crystal; symmetry; theory; remark; me* [m0]; lab value
Al2InGa2P5; Imm2; DFT (PBE); -; 0.18; -
BaSr3Sn4O12; P-42m; PW91; -; 0.28; -
SnMoO5; Pmc21; DFT (r2SCAN); doubtful; 1.77; -
BiTeCl; P6_3mc; r2SCAN+D3(BJ); -; 0.21; BiTeCl (P63mc): electron mass 0.2 m_e (doped, in the basal plane, Shubnikov-de Haas oscillations)